Calculated properties

NiPdSi2 (Pmn21), (011) surface, no spin by r2SCAN => surface energy 1.56 J/m²
Sb₆O₈S (R3̄) by HSE06 => formation energy -1.08 eV per atom
Ti₈N₅ (P4̄m2) by r2SCAN => elongation of the equilibrium shape 1.02, flatness of the equilibrium shape 1, share of the equilibrium shape on its main form of face 65 %, mean surface energy of the equilibrium shape 1.83 J/m², formation energy of a 5 nm particle -1.395 eV per atom
Bi₄Se₃S₃(010) slab (Pmc2₁) by r2SCAN+rVV10 => surface energy 0.47 J/m²
Sr₆Cu₃N₅ (P4₂mc), Hᵢ by r2SCAN (remark: may include the filling of a band) => binding energy of one added H atom -0.11 eV
InRuO₄ (P2₁/c) by r2SCAN => volume that the moments add 1.00 %, magnetic deformation 0.62 %
La₂Ir₃Al (R3̄m) by r2SCAN => shear modulus 51 GPa, Young's modulus 138 GPa
CaCN₂ (R3̄m) by r2SCAN+rVV10 => volume 14.3 Å³ per atom [measured: volume = 14.54 Å³/atom (diffraction)]
Er₂CuAl (P4/mmm) by r2SCAN => formation energy -0.37 eV per atom
Hg₂CdTe₃ (Cc), Clᵢ by the study of a defect (r2SCAN+rVV10, against HSE06's band edges) => defect's formation energy in mid-gap, under the growth that favours it 1.52 eV, interstitial's formation energy in mid-gap, from its element -0.11 eV
Nb₃AlC₂ (P6₃/mmc), dilute solid solution of phosphorus by r2SCAN => heat of solution of P -0.06 eV, heat of solution of P at saturation 1.85 eV, change of volume by one atom of P -4.7 Å³
LuNiGe2 (Immm), (105) surface by r2SCAN => adsorption energy of whole H2S in r2SCAN -0.70 eV
Na4SeS (P4/mmm) by HSE06+D3 => formation energy -1.25 eV per atom
Bi₂₄RuSb₇S₄₈ (P1) by r2SCAN+rVV10 => calculated band gap 0.59 eV
Pt₂MnAl(114) slab (I4/mmm) by r2SCAN => surface energy 1.76 J/m²
V2Cu3Sb4 (P63/mmc), (11-20) surface, slab: large by RPBE => adsorption energy of H2O by RPBE -0.31 eV, adsorption energy of NH3 by RPBE -0.69 eV, adsorption energy of H2O less that of NH3 by RPBE 0.38 eV
ZrVFe(211) slab (Amm2) by r2SCAN => surface energy 2.36 J/m²
orthorhombic CrVO₄ by HSE06 => calculated band gap 3.71 eV [measured: optical gap = 2.62 eV (from a Tauc plot for direct transitions, at room temperature, by optical absorption, on a pressed polycrystalline pellet)]
In2O(PO4) (P-1) by HSE06 => calculated least direct gap 3.72 eV, calculated band gap with spin-orbit coupling 3.45 eV
Zr5O2N (C2/c) by LDA => volume 14.3 Å³ per atom
CaInSb (Cmcm) by r2SCAN+rVV10 => density 4.99 g/cm³, energy above competing phases -11 meV/atom, cohesive energy 3.34 eV/atom, states at Fermi level 0.06 per eV per atom
Sc6CoRu5 (Immm) by r2SCAN => density 7.12 g/cm³, energy above competing phases 6 meV/atom, cohesive energy 5.55 eV/atom, states at Fermi level 0.64 per eV per atom
fergusonite LaNbO₄ (C2/c) by derived from a search for surface states (r2SCAN) => share of the crystal's semilocal gap that the face keeps 99 %
CdAs₄ (P4₁2₁2) by r2SCAN+rVV10 => volume 24.1 Å³ per atom
cubic PbHfO3 (Pm-3m) by HSE06 => formation energy -2.52 eV per atom
Mg3SeS2 (Cc) by derived from HSE06, and from the study of self-trapping (r2SCAN, with the carrier's self-interaction removed), with any spin-orbit correction => calculated band gap, with any spin-orbit shift, less the depth of the self-trapped hole's level 3.11 eV
TiSnO₄ (Cmmm) by G0W0 with the Bethe-Salpeter equation (from r2SCAN) => calculated optical gap by G0W0 and the Bethe-Salpeter equation 3.36 eV, energy of the lowest direct exciton by G0W0 and the Bethe-Salpeter equation 3.36 eV, calculated binding energy of the exciton that the optical gap counts 0.34 eV
Mn₂CoSn (Imm2) by r2SCAN => elongation of the equilibrium shape 1.05, flatness of the equilibrium shape 1.05, mean surface energy of the equilibrium shape 1.074 J/m², formation energy of a 5 nm particle 0.106 eV per atom, sphericity of the equilibrium shape 0.91
PrPdPb (P6̄2m) by r2SCAN => density 10.29 g/cm³, energy above competing phases -71 meV/atom, states at Fermi level 0.37 per eV per atom
Sc₂Ni₂₁B₆ (Fm3̄m) by r2SCAN => net magnetic moment 0.04 μB per atom
Ni5Al6 (Immm), (112) surface, no spin by r2SCAN => work function 4.48 eV
Zn(N₃)₂ (P2₁/c), Li_{Zn} by the study of a defect (r2SCAN+rVV10, along one configuration coordinate) => width of the defect's emission band at half its height, at 300 K 0.87 eV, defect's Huang-Rhys factor 331.5